DFT results

Task: estimate the r²SCAN result for PbAuF8 (P-1).
Answer: formation energy -1.51 eV/atom

Task: estimate the r²SCAN result for rhombohedral lithium antimonate (R3̄, #148).
Answer: formation energy -1.82 eV/atom

Q: What does r²SCAN give for hexagonal Al1 B4 N1 O6 (P6₃mc, #186)?
A: The formation energy is -2.57 eV/atom.

Q: What does optB86b-vdW give for monoclinic Au2 Li2 P2 S6 (C2/m, #12)?
A: The formation energy is -0.53 eV/atom.

Task: estimate the r²SCAN result for ThSiO4 (I41/amd).
Answer: formation energy -3.63 eV/atom
Measurements on ThSiO4 (I41/amd) find a formation enthalpy of -2144 kJ/mol (powder, 298 K, oxide melt solution calorimetry).

Q: What does r²SCAN give for BaLa2FeS5 (I4/mcm)?
A: The formation energy is -2.09 eV/atom.

Task: estimate the r²SCAN result for tetragonal Ba2 Cu2 O6 Th1 (I4/mmm, #139).
Answer: formation energy -2.43 eV/atom

Q: What does GGA-PBE give for Nb5B12 (P6/mmm)?
A: The formation energy is -0.68 eV/atom.

Task: estimate the r2SCAN+U+rVV10 result for MnCrI5 (P-1).
Answer: formation energy -0.61 eV/atom

Q: What does r2SCAN+rVV10 give for orthorhombic K1 S3 Ta1 (Cmc2₁, #36)?
A: The formation energy is -1.29 eV/atom.

Q: What does r²SCAN give for Ag7O6 (R-3m)?
A: The formation energy is -0.09 eV/atom.

Q: What does r2SCAN+U give for monoclinic Fe1 La2 Ni1 O6 (P2₁/c, #14)?
A: The formation energy is -2.65 eV/atom.